Simulation summary

Task: estimate the LDA result for a two-dimensional crystal of S1 Se7 Sn4 (space group Cm) (2L) (remark: doubtful).
Answer: electron affinity 5.34 eV

Task: estimate the r2SCAN result for a two-dimensional crystal of Hf1 S2 Te2 V1.
Answer: density of states within about 0.4 eV of the Fermi level 0.419 states/eV per atom, spin polarisation near the Fermi level 70.47 % and largest spin moment on one atom 1.539 μB

Task: estimate the HSE06 result for B1 Ba1 Bi1 S4 (space group P1̄).
Answer: computed widest gap near the Fermi level 2.912 eV and computed gap between filled and empty levels 2.912 eV
Experiment gives B1 Ba1 Bi1 S4 (C2/m) a band gap of 2.34 eV (experimental value quoted from Geng et al.).

Q: What does HSE06 give for a (100)-oriented Ge1 Hf1 O4 surface (space group P4̄2₁m) (4.6 Å thick film)?
A: The ionization potential is 8.88 eV.

Q: What does r2SCAN give for the (10-10) surface of LaPdIn (space group P-62m) (6.6 Å film)?
A: The work function is 2.57 eV.

Q: What does evGW0@r²SCAN give for As1 Ba2 Cs1 Rb1 Sb1 (space group P4mm)?
A: The computed band gap is 1.45 eV.

Q: What does r²SCAN+rVV10 give for S1 Ti1 (space group P6̄m2)?
A: The density of states within about 0.4 eV of the Fermi level is 0.261 states/eV per atom.

Task: estimate the r²SCAN+SOC result for Al2AsSb (space group R-3m).
Answer: density of states within about 0.4 eV of the Fermi level 0.329 states/eV per atom

Q: What does HSE06 give for Bi substituting for Ge in BeAg2GeS4 (space group I-4) (1 in 4)?
A: The substitution energy is 1.86 eV.

Q: What does HISS give for F substituting for B in YB6 (space group Pm-3m) (1 in 24)?
A: The density of states within about 0.4 eV of the Fermi level is 0.099 states/eV per atom.

Task: estimate the r2SCAN result for Be4 Fe3 Ru1 Si4 (space group Imm2) (remark: doubtful: the gap is so narrow that the bands may be inverted).
Answer: hole mass (harmonic mean over directions) 0.380 m_e

Q: What does PBEsol give for the (001) surface of Ca8PN4 (space group F-43m) (15.7 Å film)?
A: The work function is 2.12 eV.

Task: estimate the HSE06 result for neutral copper on the niobium site in Cu1 Nb1 Ru2 (space group P4/mmm) (supercell size: 32 atoms, reference: pure elements) (remark: doubtful: it includes the strain energy of another functional's geometry).
Answer: formation energy 2.85 eV

Q: What does HSE06 give for Pt1 Se4 Ta2 Te2 (space group C2/m) (remark: doubtful: it includes the strain energy of another functional's geometry)?
A: The formation energy is -0.70 eV/atom.

Q: What does PBEsol give for Ge2 O8 Ta1 Y1 (space group I4̄m2)?
A: The shear modulus (Hill average) is 84.40 GPa, the Young's modulus (Hill average) is 221.9 GPa, the elastic constant C11 is 356.5 GPa and the elastic constant C12 is 68.82 GPa.

Task: estimate the HSE06 result for Ni substituting for Cu in NiAs-type SnCu (space group P63/mmc) (1 in 16).
Answer: density of states within about 0.4 eV of the Fermi level 0.249 states/eV per atom

Task: estimate the HSEsol result for the (110) surface of Ta2Ir2AlSb (space group I-42d) (10.7 Å film) (remark: doubtful: it includes the strain energy of another functional's geometry).
Answer: surface energy 2.62 J/m2

Q: What does HSE06 give for the (010) surface of Cu2CdGeS3Te (space group Cm) (4.0 Å film)?
A: The computed smallest direct gap is 2.392 eV.

Task: estimate the GAM result for Fe2 Se27 Zn25 (space group R3m) (two solute atoms far from each other) (remark: doubtful: it includes the strain energy of another functional's geometry).
Answer: interaction energy of the pair (negative for attraction) -0.032 eV

Task: estimate the r2SCAN result for Cu4 Ni2 Sc1 (space group I4/mmm).
Answer: lattice constant a 6.099 Å, lattice constant c 4.722 Å, density 7.875 g/cm³, mean distance to the nearest neighbour 2.416 Å and shortest distance between two atoms 2.361 Å

Task: estimate the HSEsol result for the (101) surface of Zr4AuGe (space group P4/mcc) (8.4 Å film).
Answer: work function 3.69 eV

Task: estimate the r2SCAN result for a silicon dopant on a germanium site in Ge1 La1 Ta1 (space group P4/nmm) (sublattice concentration 1/8).
Answer: substitution energy 0.05 eV

Q: What does HISS give for a neutral missing cobalt atom in B2 Co1 Cr2 (space group P4/mbm) (40-atom supercell) (remark: doubtful: the cells may be in different spin or electronic states, so their differences needn't come from the stated change)?
A: The density of states within about 0.4 eV of the Fermi level is 0.098 states/eV per atom, the spin polarisation near the Fermi level is -54.07 %, the net spin moment of the cell is 38.83 μB and the largest spin moment on one atom is 2.217 μB.

Q: What does HSE06 give for a tin dopant on an aluminum site in Al2 As4 Ba2 Ca1 (space group P1̄) (sublattice concentration 1/8) (remark: doubtful)?
A: The substitution energy is 1.73 eV.

Task: estimate the HISS result for an yttrium dopant on an indium site in φ-AgIn₂ (space group I4/mcm) (sublattice concentration 1/16).
Answer: density of states within about 0.4 eV of the Fermi level 0.325 states/eV per atom

Q: What does BEEF-vdW give for a neutral missing gallium atom in Ga1 Ni2 V1 (space group P6₃/mmc) (32-atom supercell)?
A: The density of states within about 0.4 eV of the Fermi level is 0.885 states/eV per atom.

Q: What does PBEsol give for a palladium dopant on a platinum site in Ir1 Mg1 Pt1 Zn1 (space group F4̄3m) (sublattice concentration 1/8)?
A: The substitution energy is 0.12 eV.

Q: What does PBEsol give for CoGa2 (space group I4/mmm)?
A: The bulk modulus is 131 GPa.

Task: estimate the HSE06 result for a two-dimensional crystal of Pt2 Se3 Te1 (space group C2/m) (3L).
Answer: computed band gap 0.30 eV

Q: What does r²SCAN+D3(BJ) give for a two-dimensional crystal of Se4 Sn1 Ti1 (space group C2/m) (layer count 1)?
A: The density of states within about 0.2 eV of the Fermi level is 0.201 states/eV per atom.

Task: estimate the r2SCAN result for a (0001)-oriented Sm-type Li surface (14.9 Å thick film).
Answer: work function 3.30 eV
Experiment gives Li (phase not stated) a work function of 2.9 eV (polycrystal, flagged as not well substantiated, field emission).

Q: What does r2SCAN give for a (112̄0)-oriented film of C4 Ti2 V1 W1 (~8 Å thick, outermost Ti replaced by Ta)?
A: The density of states within about 0.2 eV of the Fermi level is 0.429 states/eV per atom.